At the DFT (PBEsol) level, Sn4As3 (R-3m) (+2.4% uniaxial strain along [1-100]) (remark: doubtful) shows a D(E) averaged from about 0.2 eV below to about 0.2 eV above E_F of 0.365 states/eV per atom.
At the DFT (PBEsol) level, LiCoF4 (P21/c) (spins ferromagnetic) shows a total magnetic moment per atom of 0.7 μ_B/atom.
At the r2SCAN meta-GGA level, MoPAs (Cmc21) (+1.2% axial strain in the [100] direction) shows an a-axis lattice constant of 3.241 angstrom, a lattice constant b of 11.49 angstrom, a lattice parameter c of 5.136 angstrom, a mass density of 7.008 g cm⁻³, an average distance from each atom to its closest neighbor of 2.355 angstrom and a shortest center-to-vertex distance in the P coordination polyhedron of 2.289 angstrom.
According to r2SCAN meta-GGA, Ge5Si2C3 (Cm) (at 12 gigapascals) has a longest Ge bond length in the first coordination shell of 2.783 angstrom and a volume change of -8.554 %.
According to HSE06 hybrid DFT, lithium iron(III) diphosphate (P21) (spin-paired calculation) has a calculated energy gap of 0.0 eV. Experimentally, LiFeP2O7 (P21) has an optical gap of 2.58 eV (single crystal, absorption edge in optical transmission).
According to GLLB-SC, LiAgP2S6 (C2) ((010) biaxial strain, ε_∥ = -1.5%, ε_⊥ = 0) has a conduction-band effective mass of 1.61 mₑ.
According to DFT (PBEsol), FePdCo2 (I4/mmm) has a D(E) averaged from about 0.2 eV below to about 0.2 eV above E_F of 0.951 states/eV per atom, a mean Fermi velocity ⟨v_F⟩ of 3.271 10⁵ m/s, a degree of spin polarisation around E_F of -69.99 % and a highest spin magnetic moment among all atomic sites of 2.769 μB.
According to PET-OMat-S (machine-learned potential), TaCo (Pm-3m) (remark: not the ground state) has a volume of 15 Å³ per atom.